Simulation summary

r2SCANh run on CaGa4N4 in P-3m1 finished: theoretical least direct gap = 2.33 eV, density = 5.59 g/cm³, energy above competing phases = 65 meV/atom
HSE run on SnTl2CdPo4 in I-42m, #121 finished: theoretical least direct gap = 0.45 eV
HSE run on KCrO3F in Cc finished: theoretical least direct gap = 4.18 eV
HSE run on PdBr4 in P2/c, #13 finished: theoretical least direct gap = 1.12 eV
HSE run on CaZn2As2 in P-3m1 finished: theoretical least direct gap = 1.32 eV
HSE run on TaON in I41md finished: theoretical least direct gap = 3.07 eV, density = 8.96 g/cm³, energy above competing phases = 67 meV/atom; vs lab value: TaON (C2/m): smallest direct gap 2.59 eV (powder, optical)
HSE run on strontium metatantalate (SrTa2O6) in Pnma, #62 finished: theoretical least direct gap = 4.84 eV, density = 7.63 g/cm³, energy above competing phases = -27 meV/atom; vs lab value: band gap 4.4 eV (orthorhombic)
r²SCAN run on calcite-type ytterbium borate finished: theoretical least direct gap = 0.71 eV
HSE run on AcLuO3 in I4/mcm, #140 finished: theoretical least direct gap = 4.55 eV, density = 9.83 g/cm³, energy above competing phases = 72 meV/atom
r2SCAN+rVV10 run on potassium metavanadate (KVO3) in Pma2, #28 finished: theoretical least direct gap = 3.58 eV; vs lab value: KVO3 (Pbcm): band gap 3.1 eV (powder, 295 K, diffuse reflectance)
r²SCAN run on MnMg2H7 in P42nm, #102 finished: theoretical least direct gap = 2.42 eV
HSE run on Tl3VO4 in Ama2 finished: theoretical least direct gap = 3.40 eV
r²SCAN run on Ag6Cr2O9 in R-3 finished: theoretical least direct gap = 1.12 eV
GGA-PBE run on Li7NS2 in P-3m1, #164 finished: theoretical least direct gap = 1.96 eV
HSE run on ReCu2Cl6 in R-3, #148 finished: theoretical least direct gap = 2.27 eV
HSE run on osmium tetraphosphide (OsP4) in P21/c, #14 finished: theoretical least direct gap = 2.16 eV; vs lab value: OsP4 (h, triclinic, P-1): band gap 0.6 eV (powder, 450 to 500 K, thermal gap, twice the resistivity activation energy, resistivity vs temperature)